Simulation summary

## tetragonal strontium magnesium tungstate, uniaxially strained by +0.8% along [001]
DFT-PBEsol results
volume: 12 Å3/atom

## Pb2SnSe3 (space group I4/mmm), at 1 GPa
DFT-PBEsol results
volume: 27 Å3/atom

## filled skutterudite Fe₄LaP₁₂
DFT-PBEsol results
volume: 14 Å3/atom
measured: volume 14.13 Å³/atom (diffraction)

## cuprite (cuprous oxide)
revTPSS results
volume: 13 Å3/atom
measured: volume 12.97 Å³/atom (diffraction)